According to optB86b-vdW, Rh2TiSn (I4/mmm) has a volume of 15.5 Å³/atom. According to PBE+D3, layered Cs3Sb2I9 has an energy of formation of -0.91 eV/atom. At the r²SCANh level, Cs2ZnGe3Te8 (P212121) shows a calculated least direct gap of 1.31 eV. In experiments on it, the band gap is 1.07 eV (orthorhombic). According to RPBE, SrTa2O6 (Pnma) has a calculated least direct gap of 3.30 eV. When SrTa2O6 (Pnma) is measured, the band gap is 4.4 eV (orthorhombic). According to PBE, 2H-GaS has an energy of formation of -0.66 eV/atom. When it is measured, the formation enthalpy is -1.08 eV/atom (298 K). At the HSE06 level, corundum-type Mg4Nb2O9 shows a calculated least direct gap of 5.38 eV. According to PBE+D3, α-B6O has an energy of formation of -0.71 eV/atom. According to r²SCAN+D3, CeCoIn5 (P4/mmm) has a volume of 22.5 Å³/atom. Experiment gives it a volume of 22.80 Å³/atom (diffraction). According to B3LYP, Hg2SO4 (P2/c) has a calculated least direct gap of 4.34 eV. At the PBEsol level, α-Li2O shows an energy of formation of -1.87 eV/atom. As measured, Li2O (Fm-3m) has a formation enthalpy of -590.8 kJ/mol. According to BEEF-vdW, NaBO2 (R-3c) has a lattice constant a of 12.002 Å and a lattice constant c of 6.602 Å. Experiment gives NaBO2 (R-3c) a = 11.925, c = 6.439 Å (X-ray diffraction). According to revPBE, rock salt CaO (Fm-3m) has an energy of formation of -2.78 eV/atom. In experiments on it, the formation enthalpy is -151.9 kcal/mol (cubic). At the LC-ωPBE level, paramelaconite (Cu4O3) (on the r2SCAN structure) shows a calculated least direct gap of 7.64 eV. In experiments on Cu4O3 (paramelaconite, I41/amd), the smallest direct gap is 1.37 eV (film, 300 K, UV-Vis-NIR transmission and reflectance). At the LDA level, LiMnPO4 (Pnma) (remark: of the electrons alone, at long wavelengths) shows a refractive index of 1.90 and a birefringence of 0.0860. When it is measured, the refractive index is 1.663 (at 589 nm, least principal value) and the size of the birefringence is 0.01 (lithiophilite, single crystal, at 589 nm). At the vdW-DF2 level, rock-salt EuSe (Fm-3m) (remark: without LO-TO splitting) shows a top optical phonon of 118 cm-1. In experiments on it, the zone-centre TO phonon is 134 cm⁻¹ (cubic, 2 K, IR measurement). According to HSE06+D3, K2Mg(CO3)2 (R-3m) has a calculated band gap of 6.25 eV.